Computed values

Experiment gives SnSe (Pnma) a band gap of 0.9 eV (Pnma, indirect). When alpha-tin(II) selenide (Pnma, #62) is calculated with HSE06 with spin-orbit coupling, the calculated E_gap is 0.9 eV.

We ran HSE06 on LiTlAl2Te4 (I422) and found that its calculated direct gap Eg^dir is 2.39 eV.

We ran HSE06 on orthorhombic Ag5SbSe4Br2 (Amm2, #38) and found that its calculated direct gap Eg^dir is 1.17 eV.

In experiments on LaMgGa (P-62m), the volume is 25.56 Å³/atom (diffraction). We ran r2SCAN on hexagonal LaMgGa (P-62m, #189) and found that its volume is 26 A^3/atom.

Measurements on LiMnAs (P4/nmm) find an ordered moment of 3.72 μB (tetragonal, antiferromagnetic, for Mn, 1.6 K, neutron powder diffraction). When LiMnAs (P4/nmm) is calculated with r2SCAN, the largest local moment is 4.03 μ_B, the μ_0M_s is 0.00 T and the energy change from FM to the most stable non-FM ordering is -421 meV per magnetic atom.

When tetragonal PtInAl (P4/mmm, #123) is calculated with r2SCAN, the volume is 19 A^3/atom.

When tetragonal Tl2PtHfS4 (I4/mcm, #140) is calculated with PBE, the hole effective mass in the heaviest direction is 1.34 m0, the valence-band DOS effective mass is 1.52 m0, the separation ΔE between the top valence band and the next lower band at the hole band edge is 0.57 eV, the minimum VB1–VB2 splitting over states near the VBM is 0.17 eV, the contrast in directionality between electrons and holes is 2.9 and the heavier-carrier mean m* is 0.91 m0.

When tetragonal YNi2P2 (I4/mmm, #139) is calculated with r2SCAN, the ħω_p (r²SCAN) is 4.23 eV, the r2SCAN square-wire resistivity ρ (w = 8 nm, T = 300 K) is 26.3 μΩ cm, the electrical resistivity due to phonon scattering at 77 K, calculated with Ziman's formula and the r2SCAN functional is 2.21 μΩ cm, the phonon-limited (1/ρ)(dρ/dT) at T = 300 K from r2SCAN is 0.38 % per K, the Drude momentum relaxation time at T = 300 K calculated with r²SCAN is 15.6 fs and the resistivity ratio of the least conductive to the most conductive direction at the r2SCAN level is 1.54.

We ran HSE06 on tetragonal Li2InGaO4 (I-4, #82) and found that its net magnetic moment μ is 0.0 μB per atom.

When tetragonal K2TiNiH6 (P4/mmm, #123) is calculated with r2SCAN+rVV10 (remark: the magnetic order is undecided), the largest local moment is 0.50 μ_B, the μ_0M_s is 0.11 T, the magnitude of the spin polarization at the Fermi level is 32 % and the energy change from FM to the most stable non-FM ordering is 3 meV per magnetic atom.

In the lab, BiI3 (R-3) shows an optical gap of 1.67 eV (rhombohedral R-3, single crystal). When rhombohedral bismuth(III) iodide is calculated with HSE06, the calculated E_gap is 3.1 eV.

When rhombohedral BiInSe2I (R3m, #160) is calculated with r2SCAN+rVV10, the calculated E_gap is 1.1 eV.

We ran r2SCAN on tetragonal LuMgPd2 (P4/mmm, #123) and found that its average C_abs/V of a small sphere in water (λ = 700–1350 nm) is 2.8 μm² per μm³ and its average C_abs/V of a small sphere in water (λ = 400–700 nm) is 33.6 μm² per μm³.

We ran r2SCAN on monoclinic Ba2SrWO6 (C2/m, #12) and found that its net magnetic moment μ is 0.0 μB per atom.

When Cs2CaGeBr6 (P63mc) is calculated with r2SCAN+rVV10, the volume is 35 A^3/atom.

When rhombohedral RbBiTe2 (R-3m, #166) is calculated with r2SCAN+rVV10, the static dielectric constant is 31.

When orthorhombic BaPt (Cmcm, #63) is calculated with r2SCAN+rVV10 (remark: only rough, in a semimetal), the intermediate-to-maximum principal plasma frequency ratio is 0.68.

We ran HSE06 on monoclinic cesium dititanate (C2/m, #12) and found that its volume is 18 A^3/atom.

Experiment gives Ga2S3 (Cc) a cohesive energy of 3.92 eV per atom (heats of formation). Experiment gives Ga2S3 (α) a density of 3.65 g/cm³. When monoclinic digallium trisulfide (Cm, #8) is calculated with r2SCAN, the theoretical density is 3.55 g/cc and the cohesive energy Ec is 3.70 eV/atom.

When trigonal Na2LiI5 (P-3m1, #164) is calculated with r2SCAN+rVV10, the ΔEf is -1.0 eV/atom.

We ran r2SCAN on BaRhBi3 (I4mm) and found that its ΔEf is -0.5 eV/atom.

We ran r2SCAN on tetragonal Cu4Cd3WS8 (I-4m2, #119) and found that its calculated E_gap is 0.5 eV.

When trigonal Nb3TeI7 (P3m1, #156) (gap: G0W0, wavelength: 1064, thickness: 500) is calculated with an independent-particle absorption spectrum (r2SCAN+rVV10, shifted to G0W0's gap) (remark: on G0W0's gap), the abs. coeff. (1064 nm) is 0.66 per μm, the RI at 1064 nm is 3.33 and the 1064 nm birefringence is 0.328.

When hexagonal CaNbB4 (P6/mmm, #191) is calculated with r2SCAN, the volume is 10 A^3/atom.